First-principles data

[PET-MAD-S 1.6 (machine-learned potential)] GaSbP2 in Ima2, No. 46: cell volume per atom = 23 Å³ per atom
[EAM (force field)] gamma-CuTi in P4/nmm, No. 129, at p = 4 GPa: cell volume per atom = 14 Å³ per atom [expt.: CuTi (P4/nmm) at ambient pressure: volume 14.22 Å³/atom (diffraction)]
[DFT-PBEsol] Ba3MgNb2O9 in P-3m1, at 10 GPa: cell volume per atom = 13 Å³ per atom [expt.: Ba3MgNb2O9 (P-3m1) at ambient pressure: volume 13.65 Å³/atom (diffraction)]
[DFT (LDA)] FeZnBaH6 in F-43m, No. 216: cell volume per atom = 10 Å³ per atom
[rev-vdW-DF2] Sn2HfS2Se4 in P3m1, No. 156: cell volume per atom = 25 Å³ per atom
[MACE-MPA-0 (machine-learned potential)] WTiO4 in Cmmm, +1% biaxial strain in the (010) plane (remark: doubtful: it relaxed to a cell whose proportions differ from the given one's by over 8%): cell volume per atom = 12 Å³ per atom
[GFN1-xTB (tight binding)] ZrSe2 in P-3m1, +1% uniaxial strain along [1-100] (remark: doubtful: it relaxed to a cell whose proportions differ from the given one's by over 8%): cell volume per atom = 25 Å³ per atom
[DFT-PBE] GaIn3SbAs3 in R3m, No. 160: cell volume per atom = 30 Å³ per atom
[DFT-PBE] vacancy-ordered double perovskite cesium hexachlorotungstate(IV): cell volume per atom = 33 Å³ per atom [expt.: volume 29.87 Å³/atom (293 K, diffraction)]
[PET-MAD-S 1.6 (machine-learned potential)] LaSbSc2O6 in R32, No. 155, at p = 12 GPa: cell volume per atom = 12 Å³ per atom
[DFT-PBEsol] ZnAlInO4 in R3m, No. 160: cell volume per atom = 11 Å³ per atom
[DFT-PBE] Ag7Li in Fm-3m, No. 225: cell volume per atom = 18 Å³ per atom
[PET-OMAD-S (machine-learned potential)] GaAl5As6 in Pm: cell volume per atom = 23 Å³ per atom
[DFT (LDA)] Ti2Ag in I4/mmm: cell volume per atom = 16 Å³ per atom
[Stillinger-Weber (force field)] ordered Cd0.5Zn0.5S in R3m, No. 160: cell volume per atom = 22 Å³ per atom
[AM05] In3PAs2 in P3m1, No. 156: cell volume per atom = 27 Å³ per atom
[DFT-PBEsol] zinc blende ZnS, [111] axis strained uniaxially by +1.5%: cell volume per atom = 19 Å³ per atom [expt.: unstrained ZnS (F-43m): volume 20.51 Å³/atom (diffraction)]
[MACE-MPA-0 (machine-learned potential)] lanthanum silver oxysulfide in P3m1, No. 156: cell volume per atom = 22 Å³ per atom [expt.: LaAgOS (P4/nmm): volume 18.53 Å³/atom (diffraction)]
[DFT-PBE] Mn2AlB2 MAB phase in Cmmm: cell volume per atom = 9 Å³ per atom [expt.: volume 9.35 Å³/atom (diffraction)]
[Stillinger-Weber (force field)] Zn2Hg3Se2Te3 in R3m, No. 160, [11-20] axis strained uniaxially by +1.2%: cell volume per atom = 29 Å³ per atom
[DFT (LDA)] ordered W0.25Mo0.75N in P-6m2, No. 187, [1-100] axis strained uniaxially by +1%: cell volume per atom = 10 Å³ per atom
[DFT-r2SCAN] cobalt monophosphide in P-6m2, No. 187: cell volume per atom = 12 Å³ per atom [expt.: CoP (Pnma): volume 11.66 Å³/atom (diffraction)]
[SevenNet-0 (machine-learned potential)] ordered GaP0.5Sb0.5 in R3m, No. 160: cell volume per atom = 25 Å³ per atom
[DFT-PBE] ordered Sn0.5Si0.5O2 in I41md, No. 109, [001] axis strained uniaxially by +1%: cell volume per atom = 10 Å³ per atom